Simulation summary

LDA gives Au2CsF7 [Cc, #9] a cell volume per atom of 16.8 A^3/atom.

r²SCAN+rVV10 predicts that Tl2RbBSe3 [P21/m, #11] has a cell volume per atom of 28.4 A^3/atom.

r2SCAN predicts that CaBC5 [Amm2, #38] has a cell volume per atom of 10.8 A^3/atom.

r2SCAN gives Be4CrC3 [R-3m, #166] a cell volume per atom of 7.3 A^3/atom.

r2SCAN predicts that RbCuBeSe2 [I-4m2] has a cell volume per atom of 21.6 A^3/atom.

PBEsol gives OsSc2Lu2 [I4/mmm, #139] a cell volume per atom of 22.7 A^3/atom.

r2SCAN gives CsTlO2 [R-3m] a cell volume per atom of 31.0 A^3/atom.

As measured, AuLi3 (Fm-3m) has a volume of 15.64 Å³/atom (diffraction). r2SCAN gives AuLi3 [Fm-3m, #225] a cell volume per atom of 15.3 A^3/atom.

r²SCAN+rVV10 gives YHI [R-3m, #166] a cell volume per atom of 23.2 A^3/atom.

r2SCAN gives Hf3Mo3Ge2As [P-6] a cell volume per atom of 17.0 A^3/atom.

r²SCAN+rVV10 predicts that CrHgF8 [Cmmm, #65] has a cell volume per atom of 13.0 A^3/atom.

r2SCAN predicts that Bi7PdNa8Sb2 [P4/mmm, #123] has a cell volume per atom of 27.1 A^3/atom.

PBEsol predicts that NH4LiCl2 [Pna21, #33] has a cell volume per atom of 15.2 A^3/atom.

HSE06 predicts that TiCa2O4 [Pbam, #55] has a cell volume per atom of 12.1 A^3/atom.

r2SCAN gives ThTeO5 [C2/c, #15] a cell volume per atom of 14.8 A^3/atom.

r²SCAN+rVV10 predicts that RuSnSe [Pmn21, #31] has a cell volume per atom of 19.5 A^3/atom.